Calculated properties

## W4CoNi (R-3m)
DFT (PBEsol) results
net magnetization: 0.16 μB per atom

## SrAl2TiO6 (Imm2), under biaxial strain of -2% in the (010) plane
MACE-MPA-0 (machine-learned potential) results
average volume per atom: 10.2 A^3/atom

## CoAg (P3m1), magnetic ordering: ferromagnetic
rSCAN results
net magnetization: 0.92 μB per atom

## TiSnPt2S8 (C2/m), +3.6% biaxial strain in (001), no Poisson relaxation
DFT (PBE) results
average nearest-neighbor distance ⟨dNN⟩: 2.448 Å
smallest first-neighbour distance of platinum: 2.420 Å
first-shell Pt bond distance (max.): 2.445 Å

## SrRuO3 (Imma)
DFT (PBEsol) results
D(E) averaged from about 0.2 eV below to about 0.2 eV above EF: 0.496 states/eV per atom
degree of spin polarisation around EF: -21.65 %
maximum spin magnetic moment on a single atom: 0.942 Bohr magnetons
experimental value: SrRuO3 (perovskite, Pnma): ordered moment 1.4 μB (for Ru, neutron diffraction)

## YCrO3 (Pnma), spins alternating (010) planes
DFT (PBE) results
maximum spin magnetic moment on a single atom: 2.327 Bohr magnetons
ΔE vs. ferromagnetic start: -11.76 meV per Cr atom
experimental value: YCrO3 (orthorhombic perovskite, Pnma): ordered moment 2.45 μB (for Cr, 12 K, neutron powder diffraction)

## Y2CoGe2O8 (P1)
PBE+U results
maximum spin magnetic moment on a single atom: 2.690 Bohr magnetons

## BaSnZr2O6 (P4/mmm)
HSE06@PBE results
calculated band gap: 4.29 eV

## Ruddlesden-Popper Rb2MgF4, lattice fixed to that of Rb2MnF4
DFT (PBEsol) results
CBM effective mass: 0.49 m₀

## LaSbSc2O6 (R32)
DFT (PBEsol) results
ρ_calc: 5.762 g/cm^3
average nearest-neighbor distance ⟨dNN⟩: 2.119 Å
unit-cell parameter a: 5.701 Å
lattice constant c: 13.72 Å
average distance from the Sc site to its 6 nearest neighbors: 2.087 Å

## Mg2CdZnO4 (P4/mmm)
DFT (PBEsol) results
wavenumber of the lowest-lying optical phonon at the Brillouin zone centre (negative if imaginary): 110.0 1/cm

## BaFe2P2 (I4/mmm), at p = 10 GPa
DFT (PBEsol) results
average volume per atom: 16.0 A^3/atom
experimental value: BaFe2P2 (I4/mmm) at ambient pressure: volume 18.35 Å³/atom (diffraction)